Calculated properties

formula; symmetry; case; method; result; experiment
tetragonal LiSr₄Si₄N₈F; P4nc; -; r2SCAN; "D_calc 4.18 g/cc; E_compound − E_competing phases -24 meV atom⁻¹; cohesive energy per atom 5.32 eV per atom"; -
orthorhombic Cu₂SiTeSe₂; Imm2; -; r2SCAN; cell volume per atom 22.5 Å3/atom; -
orthorhombic intermetallic SrRhBi₂; Cmcm; -; r2SCAN+rVV10; cell volume per atom 28.3 Å3/atom; -
triclinic ZrBe₈Sn₇As₁₂P₄; P1; (121̄)-oriented surface; r2SCAN; surface energy σ 0.90 J m⁻²; -
thortveitite (Sc₂Si₂O₇); C2/m; -; r2SCAN, of the electrons alone, at long wavelengths; "n_max − n_min 0.077; refractive index 1.826"; refractive index 1.793 (thortveitite, single crystal, at 589 nm, middle principal value)
monoclinic TiTa₃N₆ (titanium tantalum nitride); P2₁/m; -; r2SCAN; bulk modulus 277 GPa; -
orthorhombic CdIn₂Br₄ (cadmium indium bromide); Pbam; -; HSEsol; "calculated smallest direct band-gap energy Eg,dir 2.51 eV; calculated Eg (with SOC) 2.48 eV; D_calc 4.90 g/cc; E_compound − E_competing phases 15 meV atom⁻¹"; -
CuVO3; C2/c; -; a fit to the RPA's screening (on r2SCAN's bands); inverse screening length 1.26 Å⁻¹; -
Zn2AlO2N; Cmc21; -; r2SCAN+rVV10; "D_calc 5.03 g/cc; E_compound − E_competing phases 22 meV atom⁻¹; cohesive energy per atom 4.65 eV per atom"; -
monoclinic intermetallic Au₇CdAl₂; P2₁; -; r2SCAN; cell volume per atom 17.9 Å3/atom; -
orthorhombic Ba₂CoO₄ (barium cobalt oxide); Pnma; ion: Cu, by: interstitial, directions: 1; a learned potential (on structures that it relaxed and DFT didn't); MLIP migration barrier of interstitial Cu along the lowest-energy path 0.903 eV; -
monoclinic P₄O₇; P2₁/c; -; r2SCAN+rVV10; cell volume per atom 13.8 Å3/atom; volume 15.11 Å³/atom (diffraction)
triclinic Cs₈Cu₁₆V₇WSe₃₂; P1; -; r2SCAN+rVV10; bulk modulus 23 GPa; -
Ag4TeSe5; I4/m; (310) surface; r2SCAN; surface energy σ 0.28 J m⁻²; -
trigonal Sc₂In₄O₉ (scandium indium oxide); P3̄c1; -; r2SCAN; "smallest principal value of the conduction-band effective mass tensor 0.32 mₑ; electron effective mass in the heaviest direction 0.36 mₑ; CB to CB+1 separation ΔE at the CBM k-point 1.14 eV; minimum CB to CB+1 separation ΔE_min around the CBM 0.82 eV; splitting between the spin-up and spin-down conduction band minima 0.00 eV; smallest principal effective mass of holes 1.97 mₑ"; -
cubic V₆GeSi; Pm3̄; (210)-oriented surface; PBEsol; surface energy σ 2.64 J m⁻²; -
Mg4ZnO5; I4/m; -; the study of doping limits (r2SCAN, against HSE06's band edges); "p-type dopability limit above the valence band edge 0.24 eV; n-type Fermi-level pinning position below the conduction band edge 1.26 eV; lesser of the p-type doping limit above EV and the n-type doping limit below EC 0.24 eV"; -
triclinic Lu₂₄Cu₂₃ScO₇₂ (lutetium copper scandium oxide); P1̄; -; r2SCAN+U; "D_calc 8.71 g/cc; E_compound − E_competing phases 79 meV atom⁻¹"; -
trigonal In₂Ga₄O₉ (indium gallium oxide); P3̄c1; (0001)-oriented surface; the study of adsorption in HSE06 (starting from r2SCAN's structures); HSE06 ΔE_ads(H) 0.34 eV; -
triclinic Y₁₆SiC₇S₈; P1̄; start: HSE06; GW (G0W0@HSE06); calculated VBM–CBM gap 0.17 eV; -
half-Heusler HfRhBi; -; (100)-oriented surface; the study of adsorption in HSE06+D4 (starting from r2SCAN's structures); "ΔE_ads of H (HSE06-D4) -0.46 eV; CO adsorption energy (HSE06+D4) -1.79 eV; E_ads(H) − E_ads(CO) (HSE06+D4) 1.34 eV"; -
tetragonal intermetallic Sc₂ZrAg₂Cd; P4/mmm; -; r2SCAN; formation enthalpy -0.19 eV per atom; -
orthorhombic Ra₅Ga₆O₁₄ (radium gallium oxide); Cmc2₁; (110)-oriented surface; r2SCAN; ionization potential (IP) 4.08 eV; -
monoclinic CoTi₂S₄ (cobalt titanium sulfide); C2/m; -; r2SCAN; formation enthalpy -1.34 eV per atom; -
orthorhombic Sc₂AgSe (scandium silver selenide); Cmcm; (010)-oriented surface; RPA, on RPBE's structures; RPA adsorption energy of CO -0.45 eV; -
MgGa2SnN4; Pmn21; -; r2SCAN; "calculated volume deformation potential aV of the bandgap -5.31 eV; bandgap shift per unit pressure 32.8 meV per GPa; calculated change in the minimum direct gap per unit volumetric strain -5.31 eV"; -
cubic intermetallic Au₇Hg; Fm3̄m; -; r2SCAN+rVV10; "E_surf for the lowest-energy termination of the most easily formed face 0.79 J m⁻²; work function Φ for the most stable facet and termination 4.40 eV"; -
hexagonal intermetallic FeCo₃Ni₃; P6₃/m; -; r2SCAN; "D_calc 9.05 g/cc; E_compound − E_competing phases 30 meV atom⁻¹; cohesive energy per atom 4.74 eV per atom; electronic DOS g(EF) 0.58 per eV per atom"; -
monoclinic Sc₃₀Ta₆N₃₅S; Cm; treated as non-magnetic; r2SCAN; formation enthalpy -2.05 eV per atom; -
trigonal YHf₂N₃ (yttrium hafnium nitride); P3̄m1; -; r2SCAN; magnetization M 0.00 Bohr magnetons per atom; -
monoclinic Ca₂Ti₃O₈ (calcium titanium oxide); C2/m; -; r2SCAN; "D_calc 3.66 g/cc; E_compound − E_competing phases 9 meV atom⁻¹; cohesive energy per atom 6.56 eV per atom"; -
BaMo3O10; P21/c; -; r2SCAN; formation enthalpy -2.36 eV per atom; -